First-principles data

Y27SbN26 in Fm-3m; r²SCANh; average volume per atom 15.2 Å³/atom
BaMg2Ag3 in Cmcm; r2SCAN; average volume per atom 25.1 Å³/atom
CoNb2O6 in P42/mnm; HSE06; average volume per atom 11.4 Å³/atom [experiment: CoNb2O6 (Pbcn): volume = 11.32 Å³/atom (diffraction)]
N2TeZr2 in P63/mmc; r2SCAN; average volume per atom 16.8 Å³/atom
N5ScTi4 in C2/m; r2SCAN; average volume per atom 9.8 Å³/atom
LaSiO3F in P-62c; HSE06; average volume per atom 13.2 Å³/atom [experiment: volume = 13.15 Å³/atom (diffraction)]
Cu2NiO4 in C2/c; r2SCAN; average volume per atom 9.6 Å³/atom
Lu15O56ScZr16 in C2; r2SCAN; average volume per atom 15.7 Å³/atom
NbO32Sc7V8 in C2; r2SCAN; average volume per atom 10.3 Å³/atom
B2O10Rb2TeY2 in P21/c; r2SCAN; average volume per atom 13.1 Å³/atom
O6Te2Th in P21/c; r2SCAN; average volume per atom 16.3 Å³/atom
CaBi2O4 in C2/m; HSE06; average volume per atom 18.5 Å³/atom